{"formula": "Na3As-type sodium antimonide", "case": "at a pressure of 2 GPa", "xc": "GGA-PBEsol", "atomic volume [Å³/atom]": 26, "observed": "Na3Sb (P63/mmc) at ambient pressure: volume = 29.48 Å³/atom (diffraction)"}